{"formula": "InTaPBr", "case": "sheet, in the TaInPI lattice", "xc": "HSE03", "computed band gap E_g [eV]": 0.00}
{"formula": "AsGaSb2N4", "sg": "Pm", "case": "in the AsGaAl2N4 lattice", "xc": "PBEsol", "computed band gap E_g [eV]": 0.00}
{"formula": "AuCoErB2", "sg": "I-4m2", "xc": "PBEsol", "computed band gap E_g [eV]": 0.00}
{"formula": "ZnBiF6", "sg": "R-3", "case": "+2.4% uniaxial strain along [0001], other dimensions held", "xc": "PBEsol", "computed band gap E_g [eV]": 0.00}
{"formula": "PtWS2Se2", "case": "sheet", "xc": "r2SCAN", "computed band gap E_g [eV]": 0.00}
{"formula": "ordered TiS0.5Se1.5", "case": "sheet", "xc": "GFN1-xTB (tight binding)", "computed band gap E_g [eV]": 0.00}
{"formula": "Ga6P5As", "sg": "P3m1", "case": "in the In6P5As lattice", "xc": "HSE06", "computed band gap E_g [eV]": 0.15}
{"formula": "SnAl2SrO6", "sg": "I-42m", "case": "at 6 gigapascals", "xc": "r2SCAN", "computed band gap E_g [eV]": 1.53}
{"formula": "ZrHf2S5Se", "sg": "P3m1", "xc": "HSEsol", "computed band gap E_g [eV]": 1.03}
{"formula": "SnGe3Te4", "sg": "C2/m", "xc": "PBE0", "remark": "doubtful: the k-points may have missed a band edge, or a crossing of bands", "computed band gap E_g [eV]": 0.51}
{"formula": "TaW3S4Se4", "sg": "P3m1", "case": "biaxially strained by +0.8% in the (0001) plane", "xc": "PBE+D3(BJ)", "computed band gap E_g [eV]": 0.00}
{"formula": "Ir2W3Ti3", "sg": "Pmm2", "case": "biaxially strained by -1.2% in the (001) plane", "xc": "r2SCAN", "computed band gap E_g [eV]": 0.00}
{"formula": "HfLi8O6", "sg": "R-3", "case": "(0001) plane strained biaxially by +2%, remaining dimensions unchanged", "xc": "GLLB-SC", "computed band gap E_g [eV]": 8.68}
{"formula": "Sn2Si4C3Ge3", "sg": "P3m1", "case": "+2.4% biaxial strain in the (0001) plane", "xc": "LDA", "computed band gap E_g [eV]": 0.00}
{"formula": "Sn2In4Au3", "sg": "P-3m1", "case": "+1.5% [0001] uniaxial strain", "xc": "r2SCAN", "computed band gap E_g [eV]": 0.00}
{"formula": "Ti2SO", "sg": "Imm2", "case": "+2% [100] uniaxial strain", "xc": "AM05", "computed band gap E_g [eV]": 0.00}
{"formula": "Zr2BaCaO6", "sg": "P4/mmm", "case": "in the CaPbZr2O6 lattice", "xc": "PBE", "computed band gap E_g [eV]": 3.28}
{"formula": "As2Se3 (diarsenic triselenide)", "case": "sheet, in-plane uniaxial ε = +2.4%, ⊥ shortest lattice translation, other dimensions kept constant", "xc": "r2SCAN", "computed band gap E_g [eV]": 0.81}
{"formula": "AlGaIn2O6", "sg": "P-6m2", "case": "-3% [11-20] uniaxial strain", "xc": "HSE06+D3(BJ)-ATM", "computed band gap E_g [eV]": 3.81}
{"formula": "ordered W0.5Mo0.5Te2", "sg": "P-3m1", "case": "biaxially strained by -0.8% in the (0001) plane", "xc": "rev-vdW-DF2", "computed band gap E_g [eV]": 0.68}
{"formula": "Li6SiWTe8", "sg": "P-42m", "case": "biaxially strained by +1.6% in the (001) plane", "xc": "AM05", "computed band gap E_g [eV]": 0.00}
{"formula": "Mg2Zn3O5", "sg": "I-4m2", "case": "at 6 GPa", "xc": "PBE", "computed band gap E_g [eV]": 1.63, "experiment": "Zn0.6Mg0.4O (alloy, wurtzite, P63mc): optical gap 4.35 eV (film, 298 K, direct-gap plot, excitonic edge, barrier layer, optical transmittance)"}
{"formula": "Bi3Ga2In", "sg": "P3m1", "xc": "PBE", "computed band gap E_g [eV]": 0.00}
{"formula": "BiNi2Br", "sg": "P-4m2", "xc": "r2SCAN", "computed band gap E_g [eV]": 0.00}
{"formula": "zinc-blende Si0.5Ge0.5", "case": "(110) plane strained biaxially by +1.6%, remaining dimensions unchanged", "xc": "PBEsol", "computed band gap E_g [eV]": 0.40, "experiment": "Si0.5Ge0.5 (alloy, amorphous): optical gap 1.43 eV (film, hydrogenated a-Si,Ge:H, about 50 at.% Ge, magnetron sputtered, Tauc plot)"}
{"formula": "ZnCd2S2Se", "sg": "P3m1", "xc": "AM05", "computed band gap E_g [eV]": 0.72}
{"formula": "NbHf2", "sg": "P-3m1", "xc": "PW91", "computed band gap E_g [eV]": 0.00}
{"formula": "Ti2CaBaO6", "sg": "Amm2", "xc": "GW (G0W0@PBE)", "computed band gap E_g [eV]": 3.83}
{"formula": "SbF3 (Swarts reagent)", "sg": "Fm-3m", "xc": "GW (G0W0@PBE)", "computed band gap E_g [eV]": 4.75, "experiment": "SbF3 (Ama2): optical gap 4.3 eV (UV-vis-NIR absorption edge)"}
{"formula": "SnSi4C5", "sg": "P3m1", "xc": "rSCAN", "computed band gap E_g [eV]": 1.03}
{"formula": "Pd6ZrCaB", "sg": "P4mm", "xc": "PBEsol", "computed band gap E_g [eV]": 0.00}
{"formula": "ordered HgS0.5Te0.5", "sg": "R3m", "xc": "HSE06", "computed band gap E_g [eV]": 0.00}